Simulation summary

We ran HSE06, as a correction to r2SCAN+rVV10 on a (0001) slab of cesium potassium antimonide (CsK2Sb) (P-3m1, no. 164) and found that its ionisation energy by HSE06 is 2.00 eV and its electron affinity by HSE06 at the most stable face is 0.94 eV. Experimentally, CsK2Sb (Fm-3m) has an ionisation energy of 1.93 eV (film, photoemission spectral response) and an electron affinity of 1.1 eV.

When arsenic trisulfide (As2S3) (P21/c, no. 14) is calculated with HSE06+D3, the theoretical band gap is 2.51 eV. As measured, it has a band gap of 2.5 eV (monoclinic).

When Pt5Zn3 (Cmmm, no. 65) is calculated with r²SCAN, the shear modulus is 71 GPa and the Young's modulus is 192 GPa.

When MoCrAl3Si (Pc, no. 7) is calculated with r²SCAN, the shear modulus is 83 GPa and the Young's modulus is 206 GPa.

When the SrScZr2N4(0001) surface (R-3m, no. 166) is calculated with r²SCAN, the surface energy is 1.25 J/m2.

We ran r²SCAN on the (112) surface of Zr2Ge2SbTe (P4/nmm) and found that its surface energy is 1.03 J/m2.

When the MnNb35N18(011) surface (P1, no. 1) is calculated with r²SCAN, the surface energy is 2.49 J/m2.

We ran the study of a defect (r2SCAN, against HSE06's band edges) on a Li-for-Mg substitution (Li_Mg) in CuMgZnAlSe4 (I-4, no. 82) and found that its defect's formation energy in mid-gap, under the growth that favours it is -0.03 eV.